DFT results

Ni2 Si2 Y1 (space group I4/mmm) by DFT (r2SCAN) -> atomic volume 14.8 Å^3/atom; vs lab value: volume = 14.97 Å³/atom (diffraction)
chalcopyrite BeCN2 (space group I-42d) by DFT (r2SCAN) -> atomic volume 6.1 Å^3/atom
Cd1 O7 Sb1 Sn1 Y1 (space group Imma) by DFT (r2SCAN) -> atomic volume 12.6 Å^3/atom
TiV2O6 (space group Cm) by r2SCAN+U -> atomic volume 10.9 Å^3/atom
Ag7 Al1 Ba1 (space group Imm2) by DFT (r2SCAN) -> atomic volume 22.3 Å^3/atom
Ag1 Ca1 La1 S1 Se2 (space group Cmcm) by DFT (r2SCAN) -> atomic volume 24.1 Å^3/atom
rubidium monoxide (space group P-3m1) by optB86b-vdW -> atomic volume 29.0 Å^3/atom; vs lab value: Rb2O (Fm-3m): volume = 25.52 Å³/atom (diffraction)
Be1 In2 Te4 (space group I-4) by DFT (r2SCAN) -> atomic volume 32.4 Å^3/atom
ruarsite (RuAsS) by hybrid DFT (HSE06) -> atomic volume 15.9 Å^3/atom
cubic YOF (space group F-43m) by DFT (r2SCAN) -> atomic volume 13.0 Å^3/atom; vs lab value: YOF (R-3m): volume = 13.10 Å³/atom (diffraction)
Ba1 N5 P1 Si2 (space group P212121) by r2SCAN+rVV10 -> atomic volume 12.1 Å^3/atom
Cs2GeSbOS3I (space group P21) by r2SCAN+rVV10 -> atomic volume 31.4 Å^3/atom
Cr1 Fe2 Ge2 Mn2 V1 (space group R3m) by revTPSS -> atomic volume 11.2 Å^3/atom
O5 Rb3 Re1 (space group P21/c) by r2SCAN0 -> atomic volume 21.8 Å^3/atom
O4 Pt1 Ti1 (space group I41md) by DFT (r2SCAN) -> atomic volume 10.7 Å^3/atom
molybdenum(VI) oxide (space group C2) by rev-vdW-DF2 -> atomic volume 13.7 Å^3/atom; vs lab value: MoO3 (Pnma): volume = 12.69 Å³/atom (diffraction)
Cu3 In1 (space group Pm-3m) by r2SCAN+rVV10 -> atomic volume 13.6 Å^3/atom
Ba2 Bi1 Cu1 (space group Fm-3m) by r2SCAN+rVV10 -> atomic volume 35.3 Å^3/atom
In3 Lu1 Na2 Te6 (space group P-3m1) by r2SCAN+rVV10 -> atomic volume 29.7 Å^3/atom
CaYCu2Sn2 (space group P3m1) by DFT (r2SCAN) -> atomic volume 22.2 Å^3/atom
Na4NbO4 (space group I4/mmm) by DFT (r2SCAN) -> atomic volume 11.3 Å^3/atom
Bi3Rh3O11 (space group Pmn21) by DFT (r2SCAN) -> atomic volume 12.5 Å^3/atom
Hf2 Os2 Pd1 Pt1 Sb4 Zr2 (space group C2) by DFT (r2SCAN) -> atomic volume 21.2 Å^3/atom
LaZnO2F (space group Pnma) by hybrid DFT (HSE06) -> atomic volume 13.2 Å^3/atom
O4 Th1 Ti1 (space group I41/a) by DFT (r2SCAN) -> atomic volume 13.1 Å^3/atom
Ag3 Cd3 In1 (space group I4mm) by DFT (r2SCAN) -> atomic volume 19.6 Å^3/atom
Al14 Ge2 La6 Sb19 Sn18 (space group P-3m1) by DFT-PBEsol -> atomic volume 31.3 Å^3/atom
wurtzite-derived orthorhombic zinc tin nitride (space group Pna21) by DFT (r2SCAN) -> atomic volume 13.5 Å^3/atom
KBaP (space group Pnma) by r2SCAN+rVV10 -> atomic volume 32.6 Å^3/atom
Al1 Ge1 O6 Rb1 Si1 (space group I41/a) by DFT (r2SCAN) -> atomic volume 15.9 Å^3/atom
Ba1 Hf2 O6 Sr1 (space group Pmn21) by DFT (r2SCAN) -> atomic volume 14.2 Å^3/atom
Ga4 O12 Si3 (space group I-42d) by DFT (r2SCAN) -> atomic volume 10.1 Å^3/atom